Ti2In (space group Cmcm), Ga substituting for In, 1 in 12 | HSE06 | density of states within about 0.4 eV of the Fermi level 0.597 states/eV per atom
hexagonal ordered W0.75Mo0.25Se2 (space group #187), point defect S_Se (site 4 of 4), substituted fraction x = 1/24 | HSE06+D3(BJ) | computed widest gap near the Fermi level 1.465 eV | computed gap between filled and empty levels 1.465 eV
monoclinic SrCa3Ge2S8 (space group #5) | r²SCAN | hole mass (harmonic mean over directions) 0.891 m_e | energy of mixing from Ca2GeS4 and Sr2GeS4 in the Fddd structure 2.521 meV/atom
rhombohedral AgNiTe2 (space group #166) | r²SCAN | lattice constant a 3.815 Å | lattice constant c 20.67 Å
tetragonal Nb2IrSi2 (space group #127) | r²SCAN | volume 15.1 Å³/atom
orthorhombic In2AlP3 (space group #21), point defect P_i^0, 24-atom supercell, elemental reference states | r²SCAN | defect formation energy 3.50 eV
HfZr2Cu (space group P4/mmm) | r²SCAN | lattice constant a 3.171 Å | lattice constant c 7.949 Å
hexagonal ordered Hf0.5Zr0.5N (space group #187), point defect V_Hf^0, 48-atom supercell, elemental reference states | mBEEF (remark: doubtful: it includes the strain energy of another functional's geometry) | defect formation energy 3.67 eV
gadolinium aluminate perovskite, (100) face, thickness t = 5.3 Å | HSE12s | computed band gap 4.68 eV; vs experimental value: bulk GdAlO3 (Pnma): optical gap 7.08 eV (host exciton energy)
monoclinic Sc3BiSe4S2 (space group #11) | r²SCAN | mean distance from S to its 3 nearest neighbours 2.623 Å | mean distance from Se to its 3 nearest neighbours 2.752 Å
tetragonal AgCu5 (space group #123), (110) face, thickness t = 7.5 Å | EAM (force field) | surface energy 1.21 J/m2
CuAg2TaSSe3 (space group Cm) | r²SCAN | density 5.641 g/cm³ | mean distance to the nearest neighbour 2.407 Å | lattice constant a 8.775 Å | lattice constant b 8.567 Å | lattice constant c 5.714 Å | β of the conventional cell 91.74 °
rhombohedral CaAu2Al (space group #166) | HSE06 | density of states within about 0.4 eV of the Fermi level 0.373 states/eV per atom
wurtzite ZnS (space group P63mc), neutral Cu interstitial, 36-atom cell, S-rich | r²SCAN | defect formation energy 3.13 eV
orthorhombic Ca2MgAsSb (space group #36), point defect Na_Ca (9-fold site), substituted fraction x = 1/12 | r2SCAN+rVV10 | computed widest gap near the Fermi level 1.409 eV | computed gap between filled and empty levels 0.000 eV
CdIn4As4Se (space group R3m), S substituting for As (site 1 of 4), 1 in 16 | HSE06 (remark: doubtful: it includes the strain energy of another functional's geometry) | substitution energy 0.10 eV
rhombohedral Ni3AuSn6 (space group #166), (11-20) face, thickness t = 4.3 Å | r²SCAN | mean distance to the nearest neighbour 2.586 Å | distance between the film's outermost nuclei 2.386 Å | shortest distance between two atoms 2.538 Å
orthorhombic ScIn2S4 (space group #74), point defect V_S^0 (next to 2 In and 2 Sc), 28-atom supercell, elemental reference states | rMS-RPBEl (remark: doubtful: it includes the strain energy of another functional's geometry) | defect formation energy 1.30 eV
monoclinic Ga3AlAs2Sb2 (space group #8), (010) face, thickness t = 4.2 Å | r²SCAN | mean distance to the nearest neighbour 2.455 Å | distance between the film's outermost nuclei 2.917 Å | shortest distance between two atoms 2.392 Å
monoclinic PdAu3In2 (space group #12), (100) face, thickness t = 17.8 Å | LDA (remark: doubtful: it includes the strain energy of another functional's geometry) | surface energy 1.52 J/m2
ScCr2AlO6 (space group R3), neutral Li interstitial, 40-atom cell | r²SCAN | computed gap between filled and empty levels 0.049 eV
Zr3Pt2AuAl3 (space group P31m), Pd substituting for Pt, 1 in 6 | mBEEF (remark: doubtful: it includes the strain energy of another functional's geometry) | substitution energy 0.96 eV
monoclinic In3Ga5Se6S2 (space group #6), point defect Zn_Ga (site 4 of 5), substituted fraction x = 1/10 | r2SCAN+D3(BJ) | substitution energy 0.64 eV
orthorhombic MgAu6Zn5 (space group #71) | SevenNet-l3i5 (machine-learned potential) (remark: doubtful: it relaxed to a cell whose proportions differ from the given one's by over 8%) | lowest optical phonon at the zone centre (negative if imaginary) 24.42 cm⁻¹
tetragonal MgRu2B2 (space group #127) | HSE06 | density of states within about 0.4 eV of the Fermi level 0.220 states/eV per atom
Si2GeSn (space group Fmm2), (110) surface, 13.0 Å film, hydrogen-capped | r²SCAN | distance between the film's outermost nuclei other than H 12.30 Å | shortest distance between two atoms other than H 2.344 Å
Cu2Al (space group Cmcm), (001) surface, 4.2 Å film | LDA (remark: doubtful: it includes the strain energy of another functional's geometry) | surface energy 1.49 J/m2
orthorhombic Co4ZrNbGe4 (space group #65) | PET-OMat-S (machine-learned potential) | volume 14.4 Å³/atom
Pd8AuZn2 (space group C2/m), (001) surface, 11.8 Å film | mBEEF (remark: doubtful: it includes the strain energy of another functional's geometry) | surface energy 1.46 J/m2
monoclinic AuCuF6 (space group #14) | SevenNet-0 (machine-learned potential) | energy of formation -1.14 eV/atom
Ir5Sn7 (space group I4mm), Al substituting for Sn (site 2 of 3), 1 in 21 | HSE06 (remark: doubtful: it includes the strain energy of another functional's geometry) | substitution energy -0.54 eV
HfSi, (001) film, about 8 Å thick | r²SCAN | computed band gap 0.00 eV